Calculated properties

crystal & symmetry & case & method & remark & result & experimental value \\
\hline
LuSBr & Pmmn & Se substituting for S, 1 in 8 & MVS & - & calculated widest gap near the Fermi level 3.487 eV; calculated gap between filled and empty levels 3.487 eV & - \\
orthorhombic perovskite strontium tin oxide & Pnma, orthorhombic & - & HISS & - & calculated widest gap near the Fermi level 4.863 eV; calculated gap between filled and empty levels 4.863 eV & band gap 4.0 eV (approximate value) \\
stannous sulfide & P2_1/m, monoclinic & P on the S site, 1 of 16 replaced & hybrid DFT (HSE06) & - & calculated widest gap near the Fermi level 0.374 eV; calculated gap between filled and empty levels 0.000 eV & undoped SnS (orthorhombic, Pnma): band gap 1.08 eV (single crystal, 300 K, indirect, optical absorption) \\
Rb2O & R-3m & - & B1WC & - & calculated widest gap near the Fermi level 1.459 eV; calculated gap between filled and empty levels 1.459 eV & - \\
orthorhombic barium titanium oxide & - & Ag on the Ti site, 1 of 8 replaced & hybrid DFT (HSE06) & - & calculated widest gap near the Fermi level 2.248 eV; calculated gap between filled and empty levels 0.000 eV & BaTiO3 (P4mm): band gap 3.2 eV (undoped) \\
Ga5In3Te4Se4 & Pm, monoclinic & neutral In-on-Ga antisite defect (next to 1 Ga and 3 Se), 32-atom host supercell & PBE0+SOC & - & calculated widest gap near the Fermi level 1.753 eV; calculated gap between filled and empty levels 1.753 eV & - \\
dimagnesium silicate & P-3m1, trigonal & Co on the Mg site (site 2 of 2), 1 of 12 replaced & hybrid DFT (HSE06) & - & calculated widest gap near the Fermi level 4.943 eV; calculated gap between filled and empty levels 4.943 eV; net spin moment of the cell 3 μB; largest spin moment on one atom 2.678 μB & undoped Mg2SiO4 (forsterite, Pnma): band gap 8.8 eV (298 K, approximate value) \\
NiVO4 & Imma & Mo substituting for V, 1 in 6 & HISS & - & calculated widest gap near the Fermi level 1.129 eV; calculated gap between filled and empty levels 0.019 eV; net spin moment of the cell 7 μB; largest spin moment on one atom 1.454 μB & - \\
Ba3SiO & Pnma & - & DFT-PBEsol & - & calculated widest gap near the Fermi level 0.229 eV; calculated gap between filled and empty levels 0.229 eV & band gap 0.62 eV (orthorhombic inverse perovskite, ceramic, 300 K, diffuse reflectance) \\
MgSr2TeO6 & C2/m, monoclinic & Cl on the O site (5-fold site), 1 of 24 replaced & r²SCAN+rVV10 & - & calculated widest gap near the Fermi level 1.976 eV; calculated gap between filled and empty levels 0.362 eV & - \\
Mg2Zn4SeTe5 & P3m1 & neutral Zn-on-Te antisite (site 5 of 5), 36-atom cell & DFT (LDA) & doubtful: a missing or small moment may come from starting with too little spin, or none & calculated widest gap near the Fermi level 0.748 eV & - \\
ZnCd5S4Se2 & Pmm2, orthorhombic & neutral vacant Cd site (next to 3 S and 1 Se), 24-atom host supercell & Hartree-Fock & doubtful: the moment doesn't fit the electron count, so bands are partly filled on this k-mesh & calculated widest gap near the Fermi level 3.250 eV; calculated gap between filled and empty levels 0.000 eV & - \\
MoMg3N4 & Pmn2_1, orthorhombic & - & B1WC & - & calculated widest gap near the Fermi level 4.266 eV; calculated gap between filled and empty levels 4.266 eV & - \\
clinohedrite (CaH2ZnSiO5) & - & - & r²SCAN50 & - & calculated widest gap near the Fermi level 8.969 eV; calculated gap between filled and empty levels 8.969 eV & - \\
RbO4Br & Pnma, orthorhombic & neutral H in an interstitial position, 48-atom host supercell & hybrid DFT (HSE06) & - & calculated widest gap near the Fermi level 2.808 eV; calculated gap between filled and empty levels 2.808 eV; net spin moment of the cell 1 μB; largest spin moment on one atom 0.314 μB & - \\
bridgmanite (magnesium metasilicate) & - & Cd on the Mg site, 1 of 8 replaced & DFT-PBEsol & - & calculated widest gap near the Fermi level 5.179 eV; calculated gap between filled and empty levels 5.179 eV & undoped MgSiO3 (enstatite, Pbca): band gap 8.8 eV (300 K, normal-incidence specular reflectance) \\
Bi2Ge2O7 & C2/m, monoclinic & H on the O site (site 2 of 3), 1 of 21 replaced & hybrid DFT (HSE06) & - & calculated widest gap near the Fermi level 2.661 eV; calculated gap between filled and empty levels 0.000 eV & - \\
alpha-strontium metatantalate & - & Hf on the Sr site, 1 of 4 replaced & DFT (r2SCAN) & doubtful: the moment doesn't fit the electron count, so bands are partly filled on this k-mesh & calculated widest gap near the Fermi level 3.853 eV; calculated gap between filled and empty levels 0.000 eV & undoped SrTa2O6 (orthorhombic, Pnma): band gap 4.4 eV \\
AgInHfS4 & Imma & - & hybrid DFT (HSE06) & - & calculated widest gap near the Fermi level 1.591 eV; calculated gap between filled and empty levels 1.591 eV & - \\
CaSr2P4 & Cc, monoclinic & neutral interstitial Ca, 28-atom host supercell & rSCAN & - & calculated widest gap near the Fermi level 0.461 eV; calculated gap between filled and empty levels 0.461 eV & - \\
NiC2N2S2 & C2/m & neutral C interstitial, 42-atom cell & r²SCAN+rVV10 & - & calculated widest gap near the Fermi level 0.764 eV; calculated gap between filled and empty levels 0.764 eV & undoped NiC2N2S2 (C2/m): band gap 2.5 eV (powder, diffuse reflectance) \\
Al3Ga3InN7 & R3m, rhombohedral & neutral Ga-on-Al antisite defect (site 3 of 3), 42-atom host supercell & r²SCAN+rVV10 & - & calculated widest gap near the Fermi level 1.456 eV; calculated gap between filled and empty levels 1.456 eV & - \\
Au3FrSe2 & P-3m1, trigonal & - & DD-RSH-CAM & - & calculated widest gap near the Fermi level 3.622 eV; calculated gap between filled and empty levels 3.622 eV & - \\
Pb2SeTe & Pm, monoclinic & Sb on the Te site (site 2 of 3), 1 of 6 replaced & r²SCAN+rVV10 & - & calculated widest gap near the Fermi level 0.489 eV; calculated gap between filled and empty levels 0.000 eV & undoped PbSe0.5Te0.5 (alloy, Fm-3m): band gap 0.3 eV (300 K, optical gap) \\